First-principles data

trigonal Pd$_{6}$BC [P312] / PET-OMAD-S (machine-learned potential) / transverse elastic wave velocity in the polycrystal 2.349 km s⁻¹ / elastic Debye temperature θ$_{D}$ 336.6 K
trigonal Hf$_{2}$TiS$_{4}$Se$_{2}$ [P$\bar{3}$m1], S-site Cl (ClS) (next to 3 Ti), 25% Cl doping / PBE0 / theoretical HOMO-LUMO gap 0.000 eV / net spin magnetisation per cell 1 μ_B / largest local spin magnetic moment μ$_{spin}$ 0.878 μ_B
orthorhombic Y$_{2}$Ni$_{3}$MnGe$_{4}$ [C222] / GGA-PBEsol (remark: not the ground state) / density of states within about 0.4 eV of the Fermi energy 0.562 states/eV per atom / spin polarization near E$_{F}$ -0.74 % / largest local spin magnetic moment μ$_{spin}$ 2.570 μ_B
Sr4BiTe3 [Pm-3m], neutral Bi-on-Sr antisite (next to 6 Te), 32-atom cell / r2SCAN meta-GGA / mean outward relaxation of the nearest neighbours around the defect -0.140 Å / displacement d$_{max}$ of the most displaced host atom 0.140 Å
orthorhombic ZrMo$_{3}$S$_{8}$ [Imm2], S-site Cl (ClS) (site 2 of 4), 1-in-16 replacement / r2SCAN+D3(BJ) / density of states within about 0.4 eV of the Fermi energy 0.238 states/eV per atom
CrB4 [Pnnm] / GGA-PBEsol / mean atomic volume 7.2 Å^3/atom; vs experiment: CrB4 (Immm): volume 7.48 Å³/atom (293 K, diffraction)
monoclinic Hf$_{2}$Zr$_{2}$N$_{3}$ [C2/m] / r2SCAN+D3(BJ)-ATM / mean atomic volume 13.5 Å^3/atom
orthorhombic Ba$_{6}$Au$_{3}$SbAs$_{2}$ [Immm] / MGGAC (remark: doubtful) / electron effective mass 0.20 m₀
orthorhombic AuHS [Aem2] / r2SCANh / theoretical largest E$_{g}$ near the Fermi energy 2.648 eV / theoretical HOMO-LUMO gap 2.648 eV
Hf$_{2}$NbGa, (110) thin film, thickness t ≈ 7 Å / r2SCAN meta-GGA / density of states within about 0.2 eV of the Fermi energy 1.000 states/eV per atom
(100) orthorhombic ordered Cd$_{0.4}$Zn$_{0.6}$S$_{0.4}$Se$_{0.6}$ surface [Imm2], 8.0 Å slab / DFT-LDA / E$_{vac}$ − E$_{CBM}$ 4.26 eV
PtPd3Ag2 [P21/m], (100) surface, 7.9 Å film / EV93 / density of states within about 0.2 eV of the Fermi energy 1.059 states/eV per atom